Formula, Space group, Case, Theory, Remark, Result, experimental value
InGaAlAs₃(11-20), P3m1, film 4.1 angstroms in thickness, HSE06@PBE, -, ionization potential 5.71 eV, -
Cs₃La₃Si₂I₄, Cc, "neutral vacancy on the iodine sublattice (site 2 of 4), calculated in a cell of 24 atoms", DFT-PBE, -, calculated widest gap near the Fermi level 0.216 eV; calculated gap between filled and empty levels 0.216 eV, -
InGa2Al2As5, Imm2, "Sn substituting for Ga (site 2 of 2), 1 in 6", revTPSS, doubtful: it includes the strain energy of another functional's geometry, substitution energy 1.24 eV, -
HfGeSi2N4O2, P1, -, MACE-MPA-0 (machine-learned potential), -, shear modulus (Hill average) 45.61 GPa; Young's modulus (Hill average) 117.3 GPa; highest zone-centre vibration of the computed cell 905.1 cm⁻¹; energy of mixing from GeSiN2O and HfSiN2O in the Cc structure 30.47 meV/atom; Poisson's ratio (Hill average) 0.286; longitudinal speed of sound in a polycrystal 5.722 km/s, -
SrSn₂Pb, P4/mmm, -, SCAN, doubtful: it includes the strain energy of another functional's geometry, formation energy -0.43 eV/atom, -
silver chloride, -, "(001) film, t ≈ 11 Å, outermost Ag atoms replaced with Li", PBE+D3, -, electron affinity 3.40 eV, -
Ta₃Nb₂VN₆, P3, "neutral vacancy on the niobium sublattice (6-fold site), calculated in a cell of 36 atoms", DFT-PBEsol, -, density of states within about 0.4 eV of the Fermi level 0.251 states/eV per atom, -
periclase (magnesium oxide), -, "fluorine dopant on an oxygen site, substitution level 1/16", r²SCAN+D4, -, calculated widest gap near the Fermi level 5.175 eV; calculated gap between filled and empty levels 0.000 eV, "undoped MgO (rock-salt, Fm-3m): band gap 7.8 eV (approximate)"
IrPdSi2, Pmn21, "(100) surface, 8.7 Å film", r²SCAN+rVV10, doubtful: it includes the strain energy of another functional's geometry, surface energy 2.29 J/m2, -
OsRhAl₂, Fm-3m, -, PET-OMat-S (machine-learned potential), -, volume 13.6 Å³/atom, -
trigonal tellurium, P3₂21, "ε_biaxial = +1%, strain plane (0001)", PBE+D3(BJ), -, lattice constant a 4.353 Å, "unstrained Te (hexagonal (A8), P3121): a = 4.457, c = 5.929 Å (293 K)"
rock-salt PbTe, Fm-3m, -, HSEsol, -, calculated band gap 1.12 eV, "band gap 0.19 eV (rock salt, 4 K, earlier experiment)"